| Compound | Space group | System | Functional | Remark | Result | experimental value |
|---|---|---|---|---|---|---|
| Ga$_{3}$B$_{3}$N$_{5}$As | Cm | uniaxially strained by +1.6% along [100] | GGA-PBEsol | - | a-axis lattice constant 13.28 Å; unit-cell edge length b 2.973 Å; c-axis lattice parameter 7.033 Å; density 4.771 g/cm^3; mean nearest-neighbor separation 1.644 Å; minimum distance from N to its nearest neighbors 1.380 Å | - |
| Rb$_{4}$KNaAu$_{2}$O$_{2}$ | P4/mmm | - | GGA-PBEsol | - | atomic volume 30 Å³ per atom | - |
| Mn4HgGaO7 | P63/mmc | - | PBE+U | - | maximum atom-resolved spin moment 4.590 μ_B | - |
| ordered GaTe$_{0.5}$Se$_{0.5}$ | Fmmm | - | WC | doubtful: it includes the strain energy of another functional's geometry | ΔE$_{f}$ -0.3 eV per atom | - |
| RhSBr | Pmmn | - | rev-vdW-DF2 | - | density 5.432 g/cm^3; mean nearest-neighbor separation 2.407 Å; a-axis lattice constant 3.567 Å; unit-cell edge length b 4.631 Å; c-axis lattice parameter 7.953 Å; avg. NN distance at the Rh site (6 neighbors) 2.417 Å | - |
| ordered Mg$_{0.5}$Zn$_{0.5}$O | R$\bar{3}$m | uniaxially strained by +3% along [11$\bar{2}$0] | r²SCAN | - | static k value 18 | - |
| ordered FeGe$_{0.25}$Si$_{0.75}$ | R3 | - | PET-OMat-S (machine-learned potential) | - | atomic volume 11 Å³ per atom | - |
| TiMo | Cmmm | -0.5% uniaxial strain along [010] | GGA-PBE | - | a-axis lattice constant 3.179 Å; unit-cell edge length b 4.643 Å; c-axis lattice parameter 4.314 Å; density 7.500 g/cm^3; mean nearest-neighbor separation 2.679 Å; minimum distance from Ti to its nearest neighbors 2.679 Å | - |
| ordered In$_{1.5}$Al$_{0.5}$O$_{3}$ | R3 | +4.5% [11$\bar{2}$0]/[0001] shear strain | GGA-PBE | doubtful | hole effective mass m$_{h}$* harmonically averaged over directions 2.396 m_e | - |
| HfZrTi$_{2}$O$_{8}$ | I$\bar{4}$m2 | - | r²SCAN | - | calculated E$_{gap}$ 3.9 eV | - |
| Sn$_{4}$GeC$_{3}$ | P$\bar{4}$3m | - | GGA-PBE | - | density 6.269 g/cm^3; mean nearest-neighbor separation 2.300 Å; a-axis lattice constant 5.367 Å; avg. NN distance at the Sn site (4 neighbors) 2.328 Å | - |
| La$_{2}$TiVO$_{6}$ | Fm$\bar{3}$m | - | HSE | - | maximum atom-resolved spin moment 1.692 μ_B | - |
| CaMn$_{2}$O$_{4}$ | C2/c | - | WC | doubtful: it includes the strain energy of another functional's geometry | ΔE$_{f}$ -2.3 eV per atom | - |
| lanthanum(III) oxide | P6/mmm | input structure in space group P$\bar{6}$2m | HSE06@PBE | - | calculated E$_{gap}$ 3.1 eV | La2O3 (P-3m1): band gap 5.5 eV (optical edge) |
| SrLaFe$_{2}$O$_{6}$ | P4/mmm | spin-unpolarized | WC | - | calculated E$_{gap}$ 0.0 eV | - |
| LaMnO3 | Pnma | - | optB86b-vdW | - | net magnetization 0.8 μ_B/atom | - |